PtTe2 [Pnma, orthorhombic] was studied in rev-vdW-DF2, where its heat of formation equals -0.32 eV/atom. In experiments on PtTe2 (P-3m1), the formation enthalpy is -81 kJ/mol (powder, 298.15 K, calorimetry).
Within r2SCAN meta-GGA, Pt2Ge [P6_3/mmc, hexagonal] is found to have a heat of formation of -0.21 eV/atom.
LiNa2AgO2 [I4/mmm, tetragonal] was studied in RPA@r2SCAN (remark: doubtful: it includes the strain energy of another functional's geometry), where its heat of formation equals -1.22 eV/atom.
Within rev-vdW-DF2, Ta5WMo6 [Immm] (remark: doubtful: it includes the strain energy of another functional's geometry) is found to have a heat of formation of -0.19 eV/atom.
As3S3O2 [I4/mmm] was studied in rev-vdW-DF2, where its heat of formation equals -0.48 eV/atom.
Within DFT (PBEsol), PuO [R-3m] is found to have a heat of formation of -2.76 eV/atom.
SrNiIn [Pnma, orthorhombic] was studied in vdW-DF-cx, where its heat of formation equals -0.19 eV/atom.
Within SevenNet-l3i5 (machine-learned potential), AgFe2SbTe4 [I-42m] (remark: not the ground state; doubtful: it relaxed to a cell whose proportions differ from the given one's by over 8%) is found to have a heat of formation of 0.09 eV/atom.